Calculated properties

* PbCdSe2 (space group P3m1, #156): DFT (PBE) lowest optical phonon at the zone centre (negative if imaginary) 18.72 cm⁻¹
* CuAu-ordered GaP0.5As0.5, under uniaxial strain of +0.5% in the [001] direction: DFT (PBEsol) lowest optical phonon at the zone centre (negative if imaginary) 85.35 cm⁻¹
* Sr6CN2Se (space group P4/mmm): r2SCAN meta-GGA lowest optical phonon at the zone centre (negative if imaginary) -161.5 cm⁻¹
* rutile germania (space group P4_2/mnm, #136): DFT (PBEsol) lowest optical phonon at the zone centre (negative if imaginary) 151.3 cm⁻¹, mean electronic relative permittivity 4.403, long-wavelength refractive index (mean over directions) 2.098; vs experimental value: electronic permittivity 4.4 (along c), refractive index 2.05 (tetragonal, rutile)
* PtCu2Al3 (space group Fmm2): PET-OMat-S (machine-learned potential) lowest optical phonon at the zone centre (negative if imaginary) 53.04 cm⁻¹
* Ag2ScAlO4 (space group P-3m1, #164): r2SCAN meta-GGA lowest optical phonon at the zone centre (negative if imaginary) 38.92 cm⁻¹
* hexagonal close-packed lithium metal, uniaxial [11-20] strain of +2%, laterally clamped: optB88-vdW lowest optical phonon at the zone centre (negative if imaginary) 129.3 cm⁻¹
* Sn3Ge2Si (space group P3m1): PET-OMat-S (machine-learned potential) lowest optical phonon at the zone centre (negative if imaginary) 42.68 cm⁻¹
* SbAlSe2Te, free-standing 2D crystal, keeping the SbScSe2Te lattice: PET-OMat-S+D3(BJ) (machine-learned potential) lowest optical phonon at the zone centre (negative if imaginary) 32.87 cm⁻¹
* Mo2Se3Te (space group P3m1), -3% biaxial strain in the (0001) plane: PET-OMAD-S+D3(BJ) (machine-learned potential) lowest optical phonon at the zone centre (negative if imaginary) 33.08 cm⁻¹
* β-FeSe (space group P4/nmm): rVV10 (remark: not the ground state; doubtful) lowest optical phonon at the zone centre (negative if imaginary) 138.0 cm⁻¹
* ordered CdS0.5Se0.5 (space group P3m1, #156): DFT (PBEsol) lowest optical phonon at the zone centre (negative if imaginary) 28.79 cm⁻¹
* LiScS2 (space group R-3m, #166), (0001)-plane biaxial strain: -3%: PBE+D3(BJ)-ATM lowest optical phonon at the zone centre (negative if imaginary) 210.0 cm⁻¹
* vanadium nitride (VN) (space group P6_3/mmc, #194): GFN1-xTB (tight binding) lowest optical phonon at the zone centre (negative if imaginary) 121.2 cm⁻¹
* GaBAsSb (space group Pmm2, #25): DFT (PBEsol) lowest optical phonon at the zone centre (negative if imaginary) 62.99 cm⁻¹
* YLuCl6, free-standing 2D crystal: PET-OMat-S (machine-learned potential) lowest optical phonon at the zone centre (negative if imaginary) 56.87 cm⁻¹